Sr2UN3Br [P21/c] | r2SCAN | average volume per atom: 19.9 Å^3/atom
Cs<sub>2</sub>SeI<sub>4</sub> [I4/mmm] | r2SCAN+rVV10 | average volume per atom: 45.9 Å^3/atom
Li<sub>3</sub>Sc(BO<sub>3</sub>)<sub>2</sub> [P-1] | PBEsol | average volume per atom: 9.3 Å^3/atom [expt.: Li3Sc(BO3)2 (P21/c): volume = 9.69 Å³/atom (293 K, diffraction)]
ZnBe(SeCN)<sub>4</sub> [I-4] | r2SCAN | average volume per atom: 20.4 Å^3/atom
K<sub>2</sub>LiNbO<sub>4</sub> [P2<sub>1</sub>] | r2SCAN | average volume per atom: 16.2 Å^3/atom
SrAuH [P4/nmm] | r2SCAN | average volume per atom: 20.4 Å^3/atom
YCuZnP2 [P3m1] | r2SCAN | average volume per atom: 17.7 Å^3/atom
LiPdPtAl [F-43m] | PBEsol | average volume per atom: 13.2 Å^3/atom
Ba<sub>2</sub>SrSi [P4/nmm] | r2SCAN | average volume per atom: 44.4 Å^3/atom
Y<sub>2</sub>CI [P6<sub>3</sub>/mmc] | r2SCAN | average volume per atom: 22.7 Å^3/atom
CsTaWO<sub>6</sub> [Ima2] | r2SCAN | average volume per atom: 15.7 Å^3/atom
CsHBr<sub>2</sub> [I4/mcm] | r2SCAN+rVV10 | average volume per atom: 33.4 Å^3/atom
RbCl<sub>4</sub> [I4<sub>1</sub>/amd] | r2SCAN+rVV10 | average volume per atom: 29.1 Å^3/atom
Na<sub>8</sub>Ga<sub>26</sub>N<sub>25</sub> [P3m1] | r2SCAN | average volume per atom: 13.8 Å^3/atom
La<sub>2</sub>Ge<sub>2</sub>NH [R3m] | r2SCAN | average volume per atom: 20.3 Å^3/atom
Zr<sub>2</sub>Ga<sub>3</sub> [Fdd2] | r2SCAN | average volume per atom: 17.9 Å^3/atom [expt.: volume = 17.85 Å³/atom (diffraction)]